DFT results

In$_{5}$Te$_{6}$ in C2/m by PBEsol -> θ$_{D}$ from the mean sound velocity 190.3 K
Mg$_{3}$BN$_{3}$ in P4/mmm by mBJ -> calculated smallest direct gap 1.464 eV
Al$_{6}$CuNi$_{2}$Pt$_{3}$ in Cmmm by vdW-DF-C09 -> DOS within ~0.4 eV of E$_{F}$ 0.353 states/eV per atom
rutile SnO$_{2}$ in P4$_{2}$/mnm by rVV10 -> volume 12.7 Å3/atom; vs experiment: volume 11.92 Å³/atom (diffraction)
PdMoNb$_{6}$ in I4/mmm, -1.5% biaxial strain in the (110) plane by PBEsol -> volume 16.6 Å3/atom
Ir$_{2}$RuSi$_{2}$ in P$\bar{3}$m1 by HSE06 -> B$_{0}$ 264 GPa
ordered Cd$_{0.75}$Zn$_{0.25}$Te in P$\bar{4}$3m by PBEsol (remark: doubtful) -> static dielectric constant κ 12.4
Al4N3As in Cm by WC -> DOS within ~0.2 eV of E$_{F}$ 0.052 states/eV per atom
ordered Ta$_{0.5}$Nb$_{0.5}$N in P$\bar{3}$m1, +1.5% biaxial strain in the (11-20) plane, other dimensions held by PET-OMat-S (machine-learned potential) -> total energy per atom referenced to zero strain 11.57 meV atom⁻¹, average in-plane normal stress (+ tensile, − compressive) 10.78 GPa
Cs2InCl5 in P4/mmm by PBEsol -> average electron effective mass 0.62 m0
ordered Mg$_{0.125}$Zn$_{0.875}$O in Cm, +0.8% biaxial strain in the (100) plane by r²SCAN -> average electron effective mass 0.22 m0
PtVSe3Te in No. 8 by r2SCAN+D3(BJ) -> calculated energy band gap 0.00 eV